crystal; space group; observed; theory; volume [Å³/atom]
monoclinic Fe3Ir4; #12; -; r²SCAN; 13
rhombohedral La6MoO12; #148; -; r²SCAN; 16
MnP-type tungsten monophosphide; #62; volume = 14.39 Å³/atom (diffraction); r²SCAN; 15
Mn5Co3; Cmmm; -; r²SCAN; 12
Cr5O12; Pbcn; -; HSE; 12
orthorhombic LiSb3O4Cl2; #38; -; r2SCANh; 16
Pr2IrB10; Pbam; -; r²SCAN; 11
tetragonal Fe3B2; #127; -; GGA-PBEsol; 8
monoclinic AgCuF3; #14; -; r2SCAN+U+rVV10; 12
HfBi; Cmcm; -; r2SCAN+rVV10; 24
rhombohedral LiGeCl3; #161; -; r2SCAN+rVV10; 24
trigonal Li2SnCl6; #162; -; r2SCAN+rVV10; 21